Simulation summary

Compound	Space group	Case	Method	Remark	Magnetization M [μB/atom]	expt.
MnZn7Ge4O16	P-1	-	PBE+U	-	0.2	-
Ti-Pt-Pd compound TiPt2Pd	#99	at the lattice parameters of TiCo2Pd	SCAN	doubtful	0.1	-
Fe3SSe2	P4/nmm	+0.8% biaxial strain in the (001) plane	DFT (LDA)	-	0.0	-
ordered CoW0.5Mo0.5O4	#3	-2.4% [100] uniaxial strain	PBEsol+U	-	0.5	-
gadolinium iridium boride (GdIr2B2)	#70	-	PBE+U	-	1.5	-
Ir-Co-Cu-Al compound IrCoCuAl	#216	-	DFT-PBE	-	0.3	-
sodium barium vanadium oxide (NaBaV2O6)	#123	-	DFT-r2SCAN	-	0.1	-
NbCr2AlP4	Pm	at 6 GPa	DFT-PBE	-	0.5	-
Fe-Co-Pt-Ni compound Fe2CoPtNi4	#47	-	PW91	-	1.3	-
Fe-Pt-Ni compound Fe2Pt3Ni3	#115	ε_biax = -3% in the (001) plane	LDA (VWN)	-	1.1	-
L10 FeNi	#123	+1.5% [100] uniaxial strain	DFT-PBEsol	-	1.6	unstrained Fe0.5Ni0.5 (alloy, Fm-3m): saturation moment per atom = 1.69 μB (experimental value quoted from Swartzendruber et al.)
C15 Fe2Zr	#227	-	DFT-r2SCAN	-	1.2	net moment = 1.05 μB/atom (at 4.2 K)
Fe2SbTe	#187	-1.6% [0001] uniaxial strain	DFT-HSE06	-	1.1	-
Ba2FeTeO6	Fm-3m	-	revPBE	-	0.4	-
VMo3S7Se	#156	ε_biax = -0.5% in the (0001) plane	DFT-HSE06	-	0.1	-
lanthanum titanium trioxide (LaTiO3)	#156	-	DFT (LDA)	-	0.2	LaTiO3 (phase not stated): saturation moment per atom = 0.0014 μB (polycrystal, 4.2 K, weak ferromagnet, approximate value)
Cr2OSBr2	#25	-	LDA+U	-	1.0	-
PtFe	R-3m	-1% biaxial strain in the (0001) plane	DFT-PBEsol	not the ground state	0.0	unstrained PtFe (L1_0, P4/mmm): saturation moment per atom = 1.7 μB (approximate value, magnetometry)
SbVSe4	-	2D sheet, uniaxial strain of +1.6% in the sheet plane, transverse to the shortest primitive vector	DFT-PBEsol	-	0.0	-
Fe-Co-Ni compound Fe3CoNi8	#10	+0.75% [001] uniaxial strain	DFT-r2SCAN	-	1.4	-
half-Heusler NiErSb	#216	-	DFT-r2SCAN	-	1.0	-
ordered VTa0.5Nb0.5O4	#6	ferromagnetic (010) sheets with alternating magnetization	vdW-DF-C09	-	0.0	-
cobalt nickel boride (CoNiB)	#46	biaxially strained by +1.6% in the (001) plane, cell otherwise fixed	DFT-PBEsol	-	0.2	-
vanadium tungsten chromium nitride (VWCrN3)	#156	at the lattice parameters of TaWCrN3	DFT-r2SCAN	-	0.7	-